* La8 Mn4 O17 (space group C2, monoclinic): DFT (r2SCAN) highest spin magnetic moment among all atomic sites 4.370 μB
* InTe (indium monotelluride) (space group R3m, rhombohedral): DFT (LDA) mean atomic volume 34 A^3/atom [experiment: InTe (Fm-3m): volume = 29.22 Å³/atom (diffraction)]